Calculated properties

formula  space group  system  measured  theory  remark  result
GeS  -  sheet  -  DFT-LDA  -  electron affinity 3.5 eV
O8 V3 W1  Cmmm, no. 65  -  -  DFT (PBE)  -  density of states within about 0.4 eV of the Fermi level 0.462 states/eV per atom; spin polarisation near the Fermi level 76.77 %
S2 Ti1  P-3m1, no. 164  (0001) in-plane biaxial strain of +2.4%, no out-of-plane cell relaxation  -  r2SCAN+rVV10  -  lowest optical phonon at the zone centre (negative if imaginary) 130.1 cm⁻¹
ZnSnPAs  I212121  +2% biaxial strain in the (001) plane  -  DFT (PBE)  -  lattice constant a 5.916 Å; lattice constant b 5.946 Å; lattice constant c 11.48 Å; density 4.772 g/cm³; mean distance to the nearest neighbour 2.489 Å; shortest distance from As to its first shell of neighbours 2.512 Å
ZrGeN2  P4/mmm  -  -  DFT (PBEsol)  -  lowest optical phonon at the zone centre (negative if imaginary) -159.9 cm⁻¹
F3 In1  R-3c, no. 167  -  volume = 15.19 Å³/atom (diffraction)  PET-MAD-S 1.6 (machine-learned potential)  -  volume 14 Å³/atom
InGaAl2Sb4  Pmm2  at 3 GPa  -  DFT (PBEsol)  -  calculated smallest direct gap 0.747 eV
Al1 As2 In2 P1  Cm, no. 8  -0.8% strain applied along the [010] axis  -  PET-MAD-S 1.6 (machine-learned potential)  -  volume 25 Å³/atom
Co2 Cu3 Ni1  P4/mmm, no. 123  -  -  EAM (force field)  -  shear modulus (Hill average) 66.12 GPa; Young's modulus (Hill average) 172.4 GPa; elastic constant C11 265.4 GPa; elastic constant C12 59.89 GPa; elastic constant C13 120.5 GPa; elastic constant C33 187.0 GPa
InAlC  F-43m  -  -  PBE+D3  -  lowest optical phonon at the zone centre (negative if imaginary) -129.9 cm⁻¹
Hf1 Nb2 O8 Zr1  Pm, no. 6  +0.75% strain applied along the [001] axis  -  DFT (PBE)  -  calculated band gap 0.0 eV
Cd1 Hg4 S5  I-4m2, no. 119  +4.5% strain applied along the [110] axis  -  DFT (PBE)  -  calculated band gap 0.0 eV
S4 V1 W1  P-6m2, no. 187  -  -  r2SCAN+rVV10  -  magnetic moment 0.2 μB/atom
Cu3In  P-3m1  -  -  DFT-LDA  -  lattice constant a 2.800 Å; lattice constant c 8.156 Å; density 9.156 g/cm³; mean distance to the nearest neighbour 2.530 Å; shortest distance from Cu to its first shell of neighbours 2.454 Å; longest distance from Cu to its first shell of neighbours 2.800 Å
Mn1 Ru1  Cmmm, no. 65  -  -  WC  not the ground state  density of states within about 0.2 eV of the Fermi level 1.407 states/eV per atom; mean Fermi velocity 3.286 10⁵ m/s; spin polarisation near the Fermi level 43.44 %; largest spin moment on one atom 2.814 μB
Ba1 Bi2 Mg2  P-3m1, no. 164  -  -  HSE06@PBE  -  calculated smallest direct gap 1.337 eV